Simulation summary

When Sb2Cr2O7 in Fd-3m is calculated with r2SCAN, the magnetic moment is 0.73 μB/atom.

When monoclinic TlGaSeTe in Cm, #8 is calculated with PET-OMat-S (machine-learned potential), the formation energy from the elements is -0.34 eV/atom.

When ordered In0.25Ga0.25Al0.5P in Pm, monoclinic is calculated with PBE, the mean distance between the phosphorus site and the 4 closest atoms is 2.434 Å.

We ran PBE on La2Ni3Si6 in Cmcm and found that its magnetic moment is 0.00 μB/atom.

We ran PBEsol on orthorhombic CoPt<sub>2</sub>NiAl<sub>4</sub> in Amm2, #38 and found that its lowest ω<sub>opt</sub>(Γ) (< 0 if imaginary) is 48.18 1/cm.

We ran HSEsol on monoclinic MnSb<sub>2</sub>S<sub>4</sub> (+1.5% biaxial strain in the (001) plane) and found that its magnetic moment is 0.71 μB/atom.

We ran r2SCAN on rhombohedral Hf<sub>2</sub>W<sub>2</sub>C<sub>3</sub> in R-3m, #166 (remark: doubtful: it includes the strain energy of another functional's geometry) and found that its formation energy from the elements is -0.28 eV/atom.

When Hf2VRh in P4/mmm is calculated with PBEsol, the formation energy from the elements is -0.42 eV/atom.

When FePtNi in P3m1 (+1% biaxial strain in the (0001) plane) is calculated with PBEsol, the lattice parameter a is 2.667 Å, the c is 6.205 Å, the crystallographic density D<sub>x</sub> is 13.45 g/cm^3, the average nearest-neighbor distance is 2.507 Å, the minimum distance from Ni to its nearest neighbors is 2.442 Å and the maximum first-shell bond length around nickel is 2.667 Å.

When tetragonal ordered In<sub>0.5</sub>Ga<sub>0.5</sub>P in P-4m2, #115 (on the lattice of InGaAs2) is calculated with HSE06, the calculated band-gap energy is 0.77 eV. Experiment gives unstrained In0.5Ga0.5P (phase not stated) a band gap of 1.8 eV.

When orthorhombic Ni<sub>3</sub>Fe in Pmmn, #59 is calculated with PBE, the formation energy from the elements is -0.08 eV/atom.

When orthorhombic Rh<sub>2</sub>Sn in Pnma, #62 (+2% uniaxial strain along [010], other dimensions held) is calculated with r2SCAN, the DOS within ~0.4 eV of E<sub>F</sub> is 0.733 states/eV per atom, the E<sub>strain</sub> is 4.424 meV/atom and the uniaxial stress (+ tensile, − compressive) is 4.745 GPa.

We ran PBE on Au3In2Sb in C2/m and found that its mean distance between the antimony site and the 8 closest atoms is 2.995 Å.

When tetragonal ordered Hf<sub>0.25</sub>Zr<sub>0.75</sub>S<sub>2</sub> in P4/mmm, #123 is calculated with MACE-MPA-0 (machine-learned potential), the elastic stiffness constant C<sub>44</sub> is 0.88 GPa.

We ran PBEsol on orthorhombic ordered NiGe<sub>0.5</sub>Si<sub>0.5</sub> in Pmc2<sub>1</sub>, #26 (+6.75% shear strain between [010] and [001]) and found that its DOS within ~0.2 eV of E<sub>F</sub> is 0.312 states/eV per atom.

We ran PBEsol on NaH in Fm-3m and found that its lattice parameter a is 4.795 Å, its crystallographic density D<sub>x</sub> is 1.446 g/cm^3, its average nearest-neighbor distance is 2.397 Å, its minimum distance from Na to its nearest neighbors is 2.397 Å and its maximum first-shell bond length around sodium is 2.397 Å. In the lab, it shows a = 4.89 Å (rock salt) and a density of 1.4 g/cm³ (rock-salt).

When tetragonal yttrium tantalate in P-4m2, #115 is calculated with PBE (remark: doubtful), the electron effective mass is 0.70 m₀.

We ran PBEsol on CuCdPI in Pmm2 (at 1 GPa) and found that its DOS within ~0.2 eV of E<sub>F</sub> is 0.417 states/eV per atom and its average band velocity magnitude at E<sub>F</sub> is 4.605 10⁵ m/s.

When trigonal neodymium oxide in P-3m1, #164 (+1.5% biaxial strain in the (0001) plane) is calculated with PBEsol, the strain along the (0001) plane normal is -0.807 %.

We ran MACE-MPA-0 (machine-learned potential) on monoclinic GeTi<sub>2</sub>O<sub>6</sub> in C2, #5 and found that its Hill shear modulus is 17.03 GPa, its VRH Young's modulus is 39.50 GPa, its VRH Poisson's ratio is 0.160, its longitudinal sound velocity v<sub>l</sub> (polycrystalline) is 3.959 km/s, its shear sound speed (polycrystalline) is 2.519 km/s and its elastic-constant Debye temperature T<sub>D</sub> is 313.6 K.

We ran PET-MAD-S 1.6 (machine-learned potential) on Sn3Ge4Si3 in Cm (+1% biaxial strain in the (11-20) plane) and found that its volume is 25.8 Å³ per atom.

We ran PBE on PtNiGe2 in Pmc21 (+1.2% biaxial strain in the (001) plane) and found that its maximum first-shell bond length around nickel is 2.538 Å and its strain along the (001) plane normal is -1.208 %.

When tetragonal NaBiSn<sub>2</sub>O<sub>6</sub> in P4mm, #99 is calculated with PBE, the direction-averaged hole mass m<sub>h</sub> (harmonic mean) is 1.054 m₀.

When orthorhombic WNbO<sub>4</sub> in Cmmm, #65 is calculated with MACE-MPA-0 (machine-learned potential) (remark: doubtful: it relaxed to a cell whose proportions differ from the given one's by over 8%), the Hill shear modulus is 45.09 GPa, the VRH Young's modulus is 122.9 GPa, the VRH Poisson's ratio is 0.362, the longitudinal sound velocity v<sub>l</sub> (polycrystalline) is 5.289 km/s, the shear sound speed (polycrystalline) is 2.456 km/s and the elastic-constant Debye temperature T<sub>D</sub> is 353.8 K.

When MnP-type platinum silicide (-3% biaxial strain in the (001) plane) is calculated with PBE, the DOS within ~0.2 eV of E<sub>F</sub> is 0.256 states/eV per atom.

We ran SevenNet-l3i5+D3(BJ) (machine-learned potential) on ZrGeSi2O8 in C2 and found that its lowest ω<sub>opt</sub>(Γ) (< 0 if imaginary) is 60.12 1/cm.

When K2HgSiSe4 in I-4 is calculated with HSE06@PBE, the calculated lowest direct bandgap is 2.263 eV.

When monoclinic BiPTa<sub>2</sub>O<sub>4</sub>S<sub>4</sub> in Cm, #8 is calculated with PBEsol, the volume is 18.9 Å³ per atom.

We ran EAM (force field) on hexagonal Mg<sub>2</sub>Cu in P6<sub>2</sub>22, #180 (remark: doubtful: it relaxed to a cell whose proportions differ from the given one's by over 8%) and found that its volume is 19.6 Å³ per atom. Experiment gives Mg2Cu (Fddd) a volume of 18.22 Å³/atom (diffraction).

We ran PET-OMAD-S (machine-learned potential) on orthorhombic Cd<sub>3</sub>ZnTe<sub>2</sub>Se<sub>2</sub> in Cmm2, #35 (+1.5% uniaxial strain along [010]) and found that its E<sub>strain</sub> is 0.925 meV/atom and its uniaxial stress (+ tensile, − compressive) is 0.681 GPa.

We ran PET-MAD-S 1.6 (machine-learned potential) on TiWO4 in I-4m2 (-0.75% biaxial strain in the (001) plane) and found that its E<sub>strain</sub> is 2.506 meV/atom and its direction-averaged in-plane stress σ<sub>ip</sub> (positive for tension) is -4.893 GPa.

When Ti4Co5Ni in P4/mmm (+2.4% uniaxial strain along [100], other dimensions held) is calculated with PET-OMat-S (machine-learned potential), the E<sub>strain</sub> is 4.684 meV/atom and the uniaxial stress (+ tensile, − compressive) is 4.861 GPa.